Calculated properties

* CaZnSi2N4 (space group I-4): SevenNet-0 (machine-learned potential) shear modulus (VRH average) 61.68 GPa, polycrystalline Young's modulus (Hill) 162.2 GPa, c11 266.4 GPa, c12 103.4 GPa, c13 127.2 GPa, c33 141.3 GPa
* YTlSSe (space group P-6m2, no. 187): optB88-vdW mean atomic volume 27.7 Å^3/atom
* BeCdHgS3 (space group Cm): PBEsol mean atomic volume 21.2 Å^3/atom
* Na2TiCrS4 (space group P2/m), on the lattice of Na2TiCrSe4: r2SCAN mean distance to the closest neighbouring atom 2.661 Å, S-site bond distance averaged over the first neighbor shell 2.710 Å
* Ti2RhPtGe2 (space group P-6m2, no. 187): PBEsol bulk modulus B 188 GPa
* Mg2YNi2 (space group I4/mmm, no. 139): PBEsol (remark: without LO-TO splitting) highest-frequency Γ mode without LO–TO splitting 352 cm⁻¹
* KCaBiI6 (space group P312, no. 149): WC ΔH_f -1.34 eV atom⁻¹
* zirconium(III) nitride (space group P-62m, no. 189), (0001) biaxial strain, ε = -1.2%: PET-OMAD-S (machine-learned potential) mean atomic volume 12.6 Å^3/atom [measured: unstrained ZrN (Fm-3m): volume = 11.99 Å³/atom (diffraction)]
* Ca3MoO6 (space group R-3, no. 148): HSE06+BSE binding energy of the lowest zero-momentum exciton 1.650 eV, E_X (lowest bright state) 3.061 eV
* CuInGeTe3Se (space group P1, no. 1): r2SCAN volumetric mass density 5.681 g cm⁻³, mean distance to the closest neighbouring atom 2.537 Å, a-axis length 5.876 Å, cell length b 5.917 Å, c 7.245 Å, mean bond length between the Ge site and its 4 nearest neighbours 2.574 Å
* MgTa2Sn (space group P4/mmm, no. 123), constrained to the MgZr2Sn lattice: rMS-RPBEl density of electronic states g(E) within roughly 0.2 eV on either side of the Fermi level 0.530 states/eV per atom, avg. Fermi velocity v_F 4.211 10⁵ m/s
* NaSr2LaSe4 (space group P2/m, no. 10): LDA electron effective mass m* 0.43 mₑ
* Lu2AlInO6 (space group P21/c): r2SCAN static relative permittivity 18.8
* orthorhombic black elemental phosphorus, -0.75% [100] uniaxial strain: rVV10 density of electronic states g(E) within roughly 0.2 eV on either side of the Fermi level 0.023 states/eV per atom, energy relative to the unstrained structure 0.556 meV atom⁻¹, uniaxial tensile stress (negative in compression) -1.156 GPa
* CsRb2ReO4 (space group I-4), +0.8% biaxial strain in the (001) plane: PBEsol static relative permittivity 9.4
* Cs2PdTe2 (space group Immm, no. 71): r²SCANh calculated band-gap energy 1.39 eV